DFT results

* ZrAgCuAl in P4mm: r²SCAN formation energy -0.19 eV/atom
* LaPt5 in P6/mmm: LDA formation energy -0.74 eV/atom
* TiTaAl2 in I4/mmm, #139: PET-OMat-S (machine-learned potential) formation energy -0.33 eV/atom
* TiNbMo2 in P2/m: MACE-MPA-0 (machine-learned potential) formation energy -0.09 eV/atom
* HgAl2Te4 in I-4, #82: SCAN (remark: doubtful: it includes the strain energy of another functional's geometry) formation energy -0.44 eV/atom
* Cu3Au-type Pt3Sn: PET-OMat-S (machine-learned potential) formation energy -0.38 eV/atom; vs expt.: formation enthalpy -200.8 kJ/mol (298 K, direct calorimetry)
* Cs2RbI3 in P-3m1, #164: LDA formation energy -1.88 eV/atom
* Y3AgIr2 in P-3m1, #164: LDA formation energy -0.68 eV/atom
* AgAuSn2 in P-3m1, #164: GGA-PBEsol formation energy -0.13 eV/atom
* MgAgAs-type LuNiSb: LDA formation energy -0.95 eV/atom
* Sn4SbAs3 in Pm-3m, #221: SCAN (remark: doubtful: it includes the strain energy of another functional's geometry) formation energy 0.03 eV/atom
* RhNiAg2 in P4/mmm, #123: MACE-MPA-0 (machine-learned potential) formation energy 0.31 eV/atom
* NbMoHfC in P-6m2, #187: r²SCAN formation energy -0.23 eV/atom
* AgCuIn2 in P3m1, #156: GGA-PBE (remark: doubtful: it includes the strain energy of another functional's geometry) formation energy 0.18 eV/atom
* rock-salt LaTe in Fm-3m: AM05 formation energy -1.59 eV/atom; vs expt.: formation enthalpy -279.2 kJ/mol (298 K, Knudsen effusion mass spectrometry)
* PdAuGaSb in P3m1, #156: GGA-PBEsol formation energy -0.30 eV/atom